Simulation summary

KSn2Br5 (No. 140) was studied in the RPA on the volume (on PBEsol's orbitals), where its equilibrium volume V0 within the random phase approximation (RPA) equals 31.04 Å3/atom.
Within HSE06, CsCuO2 (No. 63) is found to have a mean atomic volume of 22.1 Å3/atom. When CsCuO2 (Cmcm) is measured, the volume is 21.59 Å³/atom (diffraction).
Within r²SCAN+rVV10, NbVO3(OH) (Cc) is found to have a ΔEf of -2.40 eV per atom.
CuPN2 (I-42d) was studied in AFQMC on cohesion (with the RPA's size correction), where its cohesive energy from auxiliary-field quantum Monte Carlo equals 4.49 eV per atom and its correlation fraction of the cohesive energy (E_coh^corr/E_coh) equals 54 %.
Within PBE, SiO2 (No. 15) is found to have a volumetric mass density of 2.41 g cm⁻³, a signed distance to the hull of all other phases (positive above) of 10 meV per atom and a cohesive energy Ec of 6.38 eV per atom. Experimentally, SiO2 (crystalline silica) has a density of 2.66 g/cm³. Experimentally, SiO2 (quartz, P3121) has a cohesive energy of 6.395 eV per atom (0 K).
LiCrB4 (No. 191) was studied in r2SCAN, where its maximum atomic magnetic moment μ_max equals 1.86 Bohr magnetons, its volume magnetization μ0M equals 0.00 T, its absolute spin polarisation at the Fermi level equals 0.0 % and its lowest energy among non-FM spin configurations, referenced to FM equals -207.3 meV per magnetic atom.
Within r2SCAN, WOsPt (No. 62) is found to have a ΔEf of -0.11 eV per atom.
Fe2RhAl2 (No. 65) was studied in r2SCAN, where its mean atomic volume equals 12.8 Å3/atom.
ZrRh (No. 63) was studied in r2SCAN, where its magnetic moment per atom equals 0.00 μ_B/atom.
Ta4NiSi (No. 124) was studied in r²SCAN+rVV10, where its ΔEf equals -0.45 eV per atom.
Within r2SCAN, AgRuO3 (Pnma) is found to have a volumetric mass density of 7.68 g cm⁻³, a cohesive energy Ec of 4.25 eV per atom and a density of states at the Fermi level of 0.09 per eV per atom.
Within r²SCAN+rVV10, In2Te3 (I-4) is found to have a magnetic moment per atom of 0.00 μ_B/atom.
Within r2SCAN, MgFe2CrO6 (No. 46) is found to have a mean atomic volume of 10.6 Å3/atom.
Within PBE, CrVO4-type VPO4 (Cmcm) is found to have a mean atomic volume of 11.0 Å3/atom. Experiment gives it a volume of 10.65 Å³/atom (diffraction).
HfTaN3 (No. 161) was studied in r2SCAN, where its calculated direct band gap equals 2.10 eV.
Pt2InSe3 (R-3m) was studied in r2SCAN, where its volumetric mass density equals 8.57 g cm⁻³, its signed distance to the hull of all other phases (positive above) equals 45 meV per atom and its cohesive energy Ec equals 4.04 eV per atom.
Si was studied in r2SCAN, where its bulk modulus B equals 97 GPa. In the lab, it shows a bulk modulus of 99 GPa (experimental reference value).
Within r2SCAN, Ti2OsIr (No. 123) is found to have a volumetric mass density of 13.49 g cm⁻³, a signed distance to the hull of all other phases (positive above) of 36 meV per atom, a cohesive energy Ec of 6.99 eV per atom and a density of states at the Fermi level of 0.63 per eV per atom.
Within HSE06+D3, PdPtBr4 (No. 2) is found to have a calculated direct band gap of 1.80 eV, a calculated fundamental gap including spin–orbit effects of 1.37 eV, a volumetric mass density of 6.95 g cm⁻³ and a signed distance to the hull of all other phases (positive above) of 7 meV per atom.
Sc(HF2)F2 (No. 12) was studied in r2SCAN, where its volumetric mass density equals 2.22 g cm⁻³ and its cohesive energy Ec equals 5.01 eV per atom.
InN (No. 216) was studied in HSE06, where its calculated direct band gap equals 0.47 eV. Experimentally, it has a band gap of 0.61 eV (zincblende, direct).
ScSiTe3 (No. 148) was studied in HSE06+D3, where its calculated direct band gap equals 1.60 eV, its volumetric mass density equals 5.36 g cm⁻³ and its signed distance to the hull of all other phases (positive above) equals -61 meV per atom.
V2WC2 (No. 63) was studied in r2SCAN, where its ΔEf equals -0.34 eV per atom.
TiTaNb (No. 107) was studied in PBE, where its mean atomic volume equals 17.8 Å3/atom.